Simulation summary

We ran r²SCAN+rVV10 on HgCs2S2 (Ibam) and found that its magnetization M is 0.0 Bohr magnetons per atom.
We ran r²SCAN+rVV10 on TlRhSe2 (R-3m) and found that its formation enthalpy is -0.5 eV atom⁻¹.
We ran rev-vdW-DF2 on AlIBr2 (Cm) and found that its crystallographic density D_x is 4.29 g/cm³ and its formation energy with respect to competing phases is 23 meV/atom.
When HgS2C2N2 (C2/m) is calculated with r2SCAN meta-GGA, the crystallographic density D_x is 3.65 g/cm³, the formation energy with respect to competing phases is 358 meV/atom and the cohesive energy (E_coh) is 4.17 eV atom⁻¹. As measured, it has a density of 3.71 g/cm³.
When ThZrBr8 (C2) is calculated with HSE06 hybrid DFT, the calculated smallest direct band-gap energy E_g,dir is 3.72 eV.
We ran Boltzmann equation in PET-OMat, on a structure that the potential relaxed and DFT didn't on UNd2BaO7 (Cmcm) (temperature: 300) and found that its relative coherence contribution to the lattice thermal conductivity at 300 K (BTE, machine-learned potential) is 15 %, its 4-phonon scattering normalised by total scattering for heat-transporting modes at 300 K (phonon Boltzmann equation, MLFF) is 9 % and its phonon mean-free-path at a normalised accumulated thermal conductivity of 0.5 at 300 K (Peierls–Boltzmann equation, ML interatomic potential) is 15.6 nm.
We ran r²SCAN+rVV10, from the elastic constants on Ga2BaTe4 (I422) and found that its v_L (polycrystal) is 3.01 km/s, its shear-wave speed in the polycrystal is 1.75 km/s and its θ_D from the elastic constants C_ij is 177 K.
When TeIBr (P21) is calculated with r²SCAN+D4, the average volume per atom is 36 A^3/atom.
When InPdTh (P-62m) (element: Pd) is calculated with r²SCAN, with a core hole, the average Pd 3d5/2 binding energy (core-hole method) is 336.92 eV and the site-to-site spread in Pd 3d5/2 binding energy (max − min) is 0.22 eV.
We ran harmonic phonons (r²SCAN, with PBE+U's Born charges) on CrLiF4 (Cmmm) and found that its lowest Γ-point optical phonon frequency (r2SCAN, negative if imaginary) is 71 cm-1, its r2SCAN frequency of the highest-lying Γ phonon before the LO-TO correction is 569 cm-1, its r2SCAN minimum phonon frequency ω_min over cell-doubling modes (< 0 if imaginary) is 77 cm-1, its frequency of the leading phonon instability in r²SCAN (negative, 0 if no mode is unstable) is 0 cm-1, its highest r2SCAN phonon frequency is 702 cm-1 and its average phonon frequency ⟨ω⟩ calculated with r2SCAN is 331 cm-1.
When Ga2Ca2O5 (Ima2) is calculated with r2SCAN meta-GGA, the formation enthalpy is -2.6 eV atom⁻¹.
When NaBO2 (P21/c) is calculated with r2SCAN meta-GGA, the crystallographic density D_x is 2.14 g/cm³, the formation energy with respect to competing phases is 43 meV/atom and the cohesive energy (E_coh) is 5.63 eV atom⁻¹. Measurements on NaBO2 (R-3c) find a density of 2464 kg/m³ (298 K).
We ran r2SCAN meta-GGA on ordered Mg0.5Zn0.5ThN2 (Pmma) and found that its average volume per atom is 14 A^3/atom.
We ran r2SCAN meta-GGA on OsReNdB2 (Fdd2) and found that its formation enthalpy is -0.4 eV atom⁻¹.
We ran a learned potential, harmonic, on a structure that the potential relaxed and DFT didn't on PbGeS3 (Cc) and found that its MLIP-predicted lowest ω_opt(Γ) (< 0 if imaginary) is 42 cm-1, its highest Γ-point phonon frequency without LO-TO splitting (machine-learning potential) is 442 cm-1, its minimum phonon frequency over cell-doubling q-points with a machine-learned interatomic potential (negative values denote imaginary frequencies) is 11 cm-1, its imaginary soft-mode frequency from an ML potential (most negative value, 0 if none) is 0 cm-1, its maximum phonon frequency (machine-learning potential) is 452 cm-1 and its mean phonon frequency ⟨ω⟩ (MLIP) is 201 cm-1.
We ran r2SCAN meta-GGA on Th2Ac2O6Te (Cmcm) and found that its formation enthalpy is -3.7 eV atom⁻¹.
When L10 PtFe is calculated with r2SCAN meta-GGA, the magnetization M is 1.8 Bohr magnetons per atom. Experiment gives it a net moment of 1.7 μB/atom.
We ran HSE06 hybrid DFT on BaSCNCl (P21/m) and found that its calculated smallest direct band-gap energy E_g,dir is 5.40 eV, its crystallographic density D_x is 3.20 g/cm³ and its formation energy with respect to competing phases is 124 meV/atom.
When HgLiCsS2 (P3m1) is calculated with r²SCAN+rVV10, the formation enthalpy is -1.0 eV atom⁻¹.
We ran r2SCAN meta-GGA on Pt2BaKP2 (P-3m1) and found that its formation enthalpy is -0.9 eV atom⁻¹.
When GaZnMg2 (Fm-3m) (wavelength: 800, thickness: 10) is calculated with PBEsol, from the optical spectrum, the intraband plasma energy ħω_p is 9.06 eV.
We ran PBE0 on Li2Si3B2O10 (P3121) and found that its magnetization M is 0.0 Bohr magnetons per atom.
We ran r²SCAN, averaged at 300 K on orthorhombic MgSiN2 (Pna21) and found that its avg. m_h* is 1.60 m0.
When CrSeS (C2/m) is calculated with r²SCAN+rVV10, the formation enthalpy is -0.8 eV atom⁻¹.
We ran HSE06 hybrid DFT on orthorhombic BaCl2 (Pnma) and found that its calculated smallest direct band-gap energy E_g,dir is 6.34 eV.
When Lu2RuHg (P4/mmm) is calculated with r2SCAN meta-GGA, the average volume per atom is 21 A^3/atom.
When KMnAs (P4/nmm) is calculated with r²SCAN+rVV10 (remark: or more), the m_h* along the heaviest direction is 50 m0.
When GaInPdTe4 (I-4) (gap: own, wavelength: 589, thickness: 500) is calculated with r²SCAN+rVV10 with independent particles and r²SCAN+rVV10's gap, the high-frequency dielectric constant ε_∞ in the independent-particle approximation is 12.59.
When TiLi2O3 (C2/m) is calculated with HSE06, of the electrons alone, at long wavelengths, the birefringence magnitude is 0.275 and the real part of the refractive index is 2.014.
We ran r2SCAN meta-GGA on NbTiYO6 (P21/c) and found that its ε_s is 49. In the lab, NbTiYO6 (Pbcn) shows a static permittivity of 19 (ceramic, at 8.2 GHz).
We ran r²SCAN+rVV10, for the best-conducting or the mean polarisation on InSc2C MAX phase and found that its lowest plasmon energy for the electric field along the most conductive direction or averaged over directions is 12.54 eV.
When CsZnAs (P63/mmc) is calculated with r²SCAN+rVV10, the crystallographic density D_x is 5.03 g/cm³, the formation energy with respect to competing phases is -74 meV/atom and the cohesive energy (E_coh) is 2.41 eV atom⁻¹.